Calculated properties

Q: What does HSE06 give for zinc-blende ZnSe (F-43m) (+2.25% shear strain between [110] and [001])?
A: The theoretical band gap is 2.4 eV.
In experiments on unstrained ZnSe (F-43m), the band gap is 2.7 eV (bulk).

Q: What does r2SCAN give for LaPtGeN (P4/nmm, tetragonal)?
A: The formation energy is -1.1 eV/atom.

Q: What does GFN1-xTB (tight binding) give for GaO (Imm2, orthorhombic) (uniaxial strain ε = +0.5% along [010])?
A: The energy relative to the unstrained cell is 0.115 meV/atom and the uniaxial stress, positive in tension is 0.447 GPa.

Task: estimate the WC result for Sr2NiSi3 (Pmm2, orthorhombic).
Answer: density of states within about 0.2 eV of the Fermi level 0.404 states/eV per atom

Q: What does r2SCAN+rVV10 give for CrGa2Te4 (P-3m1)?
A: The density of states within about 0.2 eV of the Fermi level is 0.342 states/eV per atom, the spin polarisation near the Fermi level is 58.65 % and the largest spin moment on one atom is 3.736 μB.

Q: What does OFR2 give for Ba2CuO3 (Immm) (+1.5% biaxial strain in the (001) plane)?
A: The density of states within about 0.2 eV of the Fermi level is 0.117 states/eV per atom.

Task: estimate the r2SCAN result for Sr4CdO5 (I4/mmm, tetragonal) (remark: doubtful).
Answer: hole mass (harmonic mean over directions) 2.631 m_e

Task: estimate the PBEsol result for Au2In3Sn (R3m, rhombohedral).
Answer: phonon-limited resistivity at 300 K 11 μΩ cm

Q: What does MACE-MPA-0 (machine-learned potential) give for ordered PdNiGe0.5Si0.5 (P4mm, tetragonal)?
A: The highest zone-centre vibration of the computed cell is 398.5 cm⁻¹.

Task: estimate the HSE06 result for α-Ti (P63/mmc).
Answer: volume 17 Å³/atom
Experimentally, it has a volume of 17.66 Å³/atom (diffraction).

Task: estimate the PBEsol result for ordered Hf0.25Zr0.5Ti0.25O2 (I-42m, tetragonal) ((001) in-plane biaxial strain of -1%).
Answer: energy relative to the unstrained cell 3.512 meV/atom and mean in-plane stress, positive in tension -5.248 GPa

Q: What does PET-MAD-S 1.6 (machine-learned potential) give for ordered YSc0.5In0.5N2 (P4mm, tetragonal)?
A: The lowest optical phonon at the zone centre (negative if imaginary) is 103.0 cm⁻¹.

Task: estimate the r2SCAN result for ordered Mg0.75Zn0.25Te (P-43m, cubic).
Answer: lattice constant a 6.380 Å, density 4.149 g/cm³, mean distance to the nearest neighbour 2.720 Å, shortest distance from Te to its first shell of neighbours 2.677 Å and longest distance from Te to its first shell of neighbours 2.792 Å

Task: estimate the HSE06 result for LiCaScF6 (P-6, hexagonal).
Answer: elastic Debye temperature 521.1 K

Task: estimate the PET-OMAD-S (machine-learned potential) result for TiNiCuAl (F-43m) (at 12 GPa) (remark: without LO-TO splitting).
Answer: highest zone-center phonon frequency 344 cm-1

Task: estimate the PET-MAD-S 1.6 (machine-learned potential) result for Ti2NbAu (P4/mmm, tetragonal).
Answer: elastic constant C44 67.91 GPa, Poisson's ratio (Hill average) 0.342, longitudinal speed of sound in a polycrystal 4.622 km/s, transverse speed of sound in a polycrystal 2.267 km/s and elastic Debye temperature 295.2 K